{"formula": "Mo3Ni", "sg": "Pm-3n", "case": "neutral Mo vacancy, 32-atom cell", "xc": "DFT-r2SCAN", "near-Fermi-level density of states (DOS, window half-width ≈ 0.4 eV) [states/eV per atom]": 1.034}
{"formula": "iron germanide (Fe3Ge)", "sg": "Pm-3m, #221", "xc": "vdW-DF-cx", "near-Fermi-level density of states (DOS, window half-width ≈ 0.4 eV) [states/eV per atom]": 0.942, "spin polarization around the Fermi energy [%]": -54.02, "largest local magnetic moment (spin contribution) [Bohr magnetons]": 2.108, "measured": "ordered moment = 2.2 μB (for Fe, by magnetisation measurements)"}
{"formula": "CrB-type PtHf", "xc": "mBEEF", "near-Fermi-level density of states (DOS, window half-width ≈ 0.4 eV) [states/eV per atom]": 0.462}
{"formula": "vanadium aluminum germanide (V12Al3Ge)", "sg": "Pmmm, #47", "case": "Ga_Al defect (site 2 of 2), 1 in 6", "xc": "HSE12s", "near-Fermi-level density of states (DOS, window half-width ≈ 0.4 eV) [states/eV per atom]": 0.787}
{"formula": "palladium tin germanide (Pd5SnGe)", "sg": "P4/mmm, #123", "case": "Mg_Sn defect, 1 in 4", "xc": "DFT-PBEsol", "near-Fermi-level density of states (DOS, window half-width ≈ 0.4 eV) [states/eV per atom]": 0.259}
{"formula": "Pd-Ni-Ga compound Pd3NiGa4", "sg": "R3, #146", "xc": "DFT-HSE06", "near-Fermi-level density of states (DOS, window half-width ≈ 0.4 eV) [states/eV per atom]": 0.250}
{"formula": "Pd-Zn compound Pd2Zn3", "sg": "R-3m, #166", "case": "Ga_Zn defect (next to 6 Pd and 8 Zn), 1 in 21", "xc": "MS1", "near-Fermi-level density of states (DOS, window half-width ≈ 0.4 eV) [states/eV per atom]": 0.213}
{"formula": "Zr3NiO", "sg": "Cmcm", "xc": "r2SCAN+rVV10", "near-Fermi-level density of states (DOS, window half-width ≈ 0.4 eV) [states/eV per atom]": 0.656}
{"formula": "Ti3ZrC3N", "sg": "R3m, #160", "xc": "DFT-HSE06", "near-Fermi-level density of states (DOS, window half-width ≈ 0.4 eV) [states/eV per atom]": 0.143}
{"formula": "Ge2Si5C5", "sg": "P3m1", "xc": "DFT-PBEsol", "near-Fermi-level density of states (DOS, window half-width ≈ 0.4 eV) [states/eV per atom]": 0.124}
{"formula": "dysprosium osmium silicide (DyOs2Si2)", "sg": "I4/mmm, #139", "xc": "DFT-HSE06", "near-Fermi-level density of states (DOS, window half-width ≈ 0.4 eV) [states/eV per atom]": 0.795, "spin polarization around the Fermi energy [%]": -46.58, "largest local magnetic moment (spin contribution) [Bohr magnetons]": 4.814}
{"formula": "zirconium tungsten oxide (ZrWO4)", "sg": "I4_1/amd, #141", "xc": "revTPSS", "near-Fermi-level density of states (DOS, window half-width ≈ 0.4 eV) [states/eV per atom]": 0.668}
{"formula": "Zr5C3N2", "sg": "R-3m, #166", "case": "H_i^{0} defect, 40-atom cell", "xc": "r2SCAN+SOC", "near-Fermi-level density of states (DOS, window half-width ≈ 0.4 eV) [states/eV per atom]": 0.225}
{"formula": "yttrium palladium selenide (Y7Pd2Se2)", "sg": "Imm2, #44", "xc": "DFT-r2SCAN", "near-Fermi-level density of states (DOS, window half-width ≈ 0.4 eV) [states/eV per atom]": 0.826}
{"formula": "Ti-Ga compound Ti4Ga3", "sg": "Cmmm, #65", "xc": "DFT-r2SCAN", "near-Fermi-level density of states (DOS, window half-width ≈ 0.4 eV) [states/eV per atom]": 0.486}
{"formula": "zirconium platinum arsenide (ZrPt5As)", "sg": "P4/mmm, #123", "case": "V_Zr^{0} defect, 28-atom cell", "xc": "DFT-HSE06", "near-Fermi-level density of states (DOS, window half-width ≈ 0.4 eV) [states/eV per atom]": 0.193}
{"formula": "CrS2", "sg": "Pa-3", "xc": "vdW-DF2", "near-Fermi-level density of states (DOS, window half-width ≈ 0.4 eV) [states/eV per atom]": 0.252, "spin polarization around the Fermi energy [%]": -24.97, "largest local magnetic moment (spin contribution) [Bohr magnetons]": 2.446}
{"formula": "VW5Mo6", "sg": "Immm", "case": "neutral V-on-Mo antisite (next to 1 V and 7 W), 24-atom cell", "xc": "DFT-PBEsol", "near-Fermi-level density of states (DOS, window half-width ≈ 0.4 eV) [states/eV per atom]": 0.504}
{"formula": "rock-salt tin arsenide", "xc": "DFT-r2SCAN", "near-Fermi-level density of states (DOS, window half-width ≈ 0.4 eV) [states/eV per atom]": 0.321}
{"formula": "Mg2B", "sg": "C2/m", "case": "P substituting for B, 1 in 18", "xc": "HISS", "near-Fermi-level density of states (DOS, window half-width ≈ 0.4 eV) [states/eV per atom]": 0.244}
{"formula": "Zr2HfNbSi4Bi4", "sg": "I4mm, #107", "xc": "DFT (LDA)", "near-Fermi-level density of states (DOS, window half-width ≈ 0.4 eV) [states/eV per atom]": 0.400}
{"formula": "potassium hafnium telluride (KHfTe2)", "sg": "R3m, #160", "xc": "BEEF-vdW", "near-Fermi-level density of states (DOS, window half-width ≈ 0.4 eV) [states/eV per atom]": 0.504}
{"formula": "lead tin sulfide (PbSnS2)", "sg": "P3m1, #156", "xc": "r2SCAN-L", "near-Fermi-level density of states (DOS, window half-width ≈ 0.4 eV) [states/eV per atom]": 0.026}
{"formula": "La6Ge3I5", "sg": "P-1", "case": "Cl substituting for I (site 2 of 3), 1 in 10", "xc": "DFT-HSE06", "near-Fermi-level density of states (DOS, window half-width ≈ 0.4 eV) [states/eV per atom]": 0.206}